DFT results

formula & symmetry & system & functional & remark & result & observed \\
\hline
K2SnI6 & P21/c & - & DFT (PBEsol) & - & electron effective mass 0.59 electron masses & - \\
Pb$_7$SnS$_6$Se$_2$ & P2/m & - & DFT (r2SCAN) & - & lattice constant a 7.359 Å; lattice constant b 4.247 Å; lattice constant c 14.10 Å & - \\
Ba$_4$CuZn & P4/mmm & - & DFT (r2SCAN) & - & density of states within about 0.2 eV of the Fermi level 1.065 states/eV per atom & - \\
CdZn$_3$S$_3$Se(010) slab & Cm & 7.8 Å thick film & DFT (r2SCAN) & - & surface energy 0.42 J/m² & - \\
SrSiV2O8 & P-3 & - & GAM & - & volume 13.8 Å³ per atom & - \\
BiSe$_2$ & C2/m & - & HSE06+D3 & - & lattice constant a 16.67 Å; lattice constant b 4.158 Å; lattice constant c 12.18 Å; density 7.281 g/cm³; mean distance to the nearest neighbour 2.585 Å; β of the conventional cell 127.6 ° & - \\
NbAs$_2$ & C2/m & cobalt substitutional on arsenic (8-fold site), 1 in every 24 substituted & HISS & - & calculated gap between filled and empty levels 0.026 eV & - \\
Ba$_3$In$_2$O$_4$S$_2$(101) slab & I4/mmm & 12.7 Å thick film & DFT (PBEsol) & - & ionization energy 4.62 eV & - \\
LiGdO$_2$(100) slab & Pnma & 11.3 Å thick film & DFT (PBEsol) & - & surface energy 1.19 J/m² & - \\
La$_3$Cu$_2$Al$_3$ & P2$_1$/m & zinc substitutional on aluminum (9-fold site), 1 in every 12 substituted & DFT (PBEsol) & - & density of states within about 0.4 eV of the Fermi level 0.771 states/eV per atom & - \\
Ba6NiCu & P-31c & - & SevenNet-l3i5 (machine-learned potential) & - & elastic constant C44 9.62 GPa; Poisson's ratio (Hill average) 0.335; longitudinal speed of sound in a polycrystal 3.283 km/s; transverse speed of sound in a polycrystal 1.634 km/s; elastic Debye temperature 146.0 K & - \\
Mg$_3$VRh$_4$(110) slab & P4/mmm & 6.5 Å thick film & DFT (r2SCAN) & - & surface energy 1.84 J/m² & - \\
FeB & Pnma & - & OFR2 & - & density of states within about 0.4 eV of the Fermi level 0.733 states/eV per atom; spin polarisation near the Fermi level -61.03 %; largest spin moment on one atom 1.233 μB & ordered moment 1.1 μB (for Fe, 4 K, magnetisation) \\
Au$_2$Ag$_6$Sb & - & slab cut parallel to the (010) plane, slab thickness of about 13 Å, surface indexed in the ordered cell & hybrid DFT (HSE06) & - & calculated band gap 0.00 eV & - \\
SnGe10Si & P3m1 & neutral Ge vacancy (site 3 of 10), 48-atom cell, from the pure elements & DFT (PBEsol) & doubtful & formation energy 2.01 eV & - \\
KCdBiCl$_6$ & P312 & neutral chlorine self-interstitial, supercell of 27 atoms & hybrid DFT (HSE06) & - & calculated widest gap near the Fermi level 2.460 eV; calculated gap between filled and empty levels 2.390 eV; net spin moment of the cell 1 μB; largest spin moment on one atom 0.489 μB & - \\
TiNi$_2$ZnAl$_4$ & C2/m & - & SG4 & - & density of states within about 0.4 eV of the Fermi level 0.424 states/eV per atom & - \\
HfPt$_2$O$_6$ & P$\bar{3}$1m & - & DFT (PBEsol) & - & formation energy -1.49 eV per atom & - \\
Mn$_3$Fe$_5$Co & Imm2 & - & PET-OMat-S (machine-learned potential) & - & elastic Debye temperature 461.8 K & - \\
LaRhNiSi$_2$ & I$\bar{4}$m2 & - & DFT (r2SCAN) & - & density of states within about 0.4 eV of the Fermi level 0.764 states/eV per atom & - \\
TiCo$_6$Si$_6$ & P6/mmm & - & DFT (r2SCAN) & - & volume 11.4 Å³ per atom & - \\
Ca$_2$CdI$_6$ & C2/m & 2D sheet, 2 layers thick & HISS & - & electron affinity 3.48 eV & - \\
LaNiCu$_2$(11$\bar{2}$0) slab & R3m & 4.1 Å thick film & DFT (PBEsol) & - & surface energy 1.42 J/m² & - \\
CuBi & Pmma & 2D sheet, 1 monolayer & r2SCAN+D3(BJ) & - & density of states within about 0.2 eV of the Fermi level 0.272 states/eV per atom & - \\
Na2LiRhH6 & Fm-3m & (110) surface, 5.1 Å film & hybrid DFT (HSE06) & - & calculated smallest direct gap 4.506 eV & - \\
Ga$_4$BNP$_4$ & R3m & lead substitutional on gallium (site 4 of 4), 1 in every 12 substituted & hybrid DFT (HSE06) & - & calculated widest gap near the Fermi level 1.269 eV; calculated gap between filled and empty levels 0.188 eV; net spin moment of the cell 1 μB; largest spin moment on one atom 0.136 μB & - \\
IrCo2Ni & P4/mmm & Mn substituting for Co, 25% Mn & OFR2 & - & density of states within about 0.4 eV of the Fermi level 1.165 states/eV per atom; spin polarisation near the Fermi level -2.83 %; net spin moment of the cell 9.495 μB; largest spin moment on one atom 2.988 μB & - \\
Ti$_3$VO$_8$(010) slab & Immm & 9.7 Å thick film & DFT (PBEsol) & - & density of states within about 0.2 eV of the Fermi level 0.274 states/eV per atom; spin polarisation near the Fermi level 94.72 %; largest spin moment on one atom 0.646 μB & - \\
alpha-cristobalite BeF$_2$(001) slab & - & 6.6 Å thick film & hybrid DFT (HSE06) & - & electron affinity 1.92 eV & - \\
Fe$_4$Co$_4$Pt & Imm2 & - & PET-OMat-S (machine-learned potential) & - & bulk modulus 154 GPa & - \\
tetragonal SrHfO$_3$ & I4/mcm & tellurium substitutional on hafnium, Te doping level: 12.5% & hybrid DFT (HSE06) & doubtful: the cell's symmetry or starting geometry may have kept it from a lower structure & calculated widest gap near the Fermi level 3.324 eV; calculated gap between filled and empty levels 3.324 eV & undoped SrHfO3 (cubic perovskite, Pm-3m): band gap 6.1 eV \\
HfZrAl$_4$ & F$\bar{4}$3m & - & DFT (PBEsol) & - & density of states within about 0.4 eV of the Fermi level 0.373 states/eV per atom & - \\